First-principles data

When CdMn4S8Zn3 (space group Cmm2, orthorhombic) is calculated with r2SCAN, the compression modulus is 66 GPa.
We ran PBEsol on Al4Ge3Os8Si6 (space group Cc, monoclinic) and found that its compression modulus is 219 GPa.
When C3Tc2Ti2 (space group C2/m, monoclinic) is calculated with r2SCAN, the compression modulus is 215 GPa.
When As3GeSi2 (space group P63/mcm, hexagonal) is calculated with r2SCAN+rVV10, the compression modulus is 37 GPa.
When GeSiN2 (space group P3m1) is calculated with r2SCAN+rVV10, the compression modulus is 88 GPa.
We ran r2SCAN+rVV10 on Cs3H4I4Rb5Se4 (space group R3m, rhombohedral) and found that its compression modulus is 11 GPa.
We ran r2SCAN on Ir6LiMn (space group Pmmm, orthorhombic) and found that its compression modulus is 275 GPa.
We ran r2SCAN+rVV10 on Cs2Mo3Te6W3 (space group P-6, hexagonal) and found that its compression modulus is 32 GPa.
When As3CV4 (space group P63/mmc, hexagonal) is calculated with r2SCAN, the compression modulus is 182 GPa.
When niobium diarsenide (space group C2/m, monoclinic) is calculated with r2SCAN, the compression modulus is 135 GPa.
We ran r2SCAN on Mg3(SO4)2(OH)2 (space group P43212) and found that its compression modulus is 86 GPa.
We ran r2SCAN on aluminum orthoniobate (space group I41md, tetragonal) and found that its compression modulus is 229 GPa.
We ran r2SCAN on FeSi3 (space group P21/m, monoclinic) and found that its compression modulus is 156 GPa.
When MgZr2 (space group R-3m, rhombohedral) is calculated with r2SCAN, the compression modulus is 72 GPa.
We ran r2SCAN+rVV10 on Mg(OH)Br (space group P-3m1) and found that its compression modulus is 34 GPa.
We ran r2SCAN on CS2Sc3 (space group C2/m, monoclinic) and found that its compression modulus is 120 GPa.
When Sr2VO4 (space group Pna21) is calculated with r2SCAN+U, the compression modulus is 77 GPa. Experimentally, Sr2VO4 (I4/mmm) has a bulk modulus of 135 GPa (powder, Vinet fit).
We ran r2SCAN on akimotoite (magnesium metasilicate) and found that its compression modulus is 212 GPa. As measured, it has a bulk modulus of 212 GPa (ilmenite structure, 298 K, adiabatic).
When B6HfZr2 (space group R-3m, rhombohedral) is calculated with r2SCAN+rVV10, the compression modulus is 251 GPa.
When Ir4Ga8Si (space group Cmce) is calculated with r2SCAN, the compression modulus is 173 GPa.
We ran r2SCAN on TiCrTc2 (space group Fm-3m) and found that its compression modulus is 257 GPa.
We ran r2SCAN+U on Bi2NiO6Ti (space group R3, rhombohedral) and found that its compression modulus is 112 GPa.
When lead molybdenum oxide (space group I41/amd, tetragonal) is calculated with r2SCAN, the compression modulus is 69 GPa. When PbMoO4 (I41/a) is measured, the bulk modulus is 70.71 GPa (298 K, adiabatic, Hill average from single-crystal elastic constants, ultrasonic pulse).
When Ge4Te3S (space group C2/m) is calculated with r2SCAN+rVV10, the compression modulus is 28 GPa.